C5H3NI2 (Fmm2): theory against experiment

Volume. Calculations give 14.55 Å³/atom with LDA, 15.77 Å³/atom with rVV10, 15.76 Å³/atom with HSE06+D3(BJ), 16.12 Å³/atom with r2SCAN+D3(BJ), 15.9 Å³/atom with optB88-vdW, 14.62 Å³/atom with PBEsol+D3(BJ), 15.75 Å³/atom with PET-OMat-S+D3(BJ) (machine-learned potential), 15.81 Å³/atom with r2SCAN+rVV10, 17.09 Å³/atom with HSE06+D3, 19.18 Å³/atom with BEEF-vdW, 15.9 Å³/atom with PET-MAD-S 1.6+D3(BJ) (machine-learned potential) and 16.28 Å³/atom with r2SCAN+D4. Experiment gives 16.30 Å³/atom (148 K, diffraction).